MACE-MPA-0 (machine-learned potential) run on hexagonal BaAgAs in P63/mmc, +3% (10-10) biaxial strain finished: volume = 29.6 Å^3/atom [experiment: unstrained BaAgAs (P63/mmc): volume 27.32 Å³/atom (diffraction)]
MACE-MPA-0 (machine-learned potential) run on orthorhombic Nb2Se5 in Pmm2 finished: volume = 27.0 Å^3/atom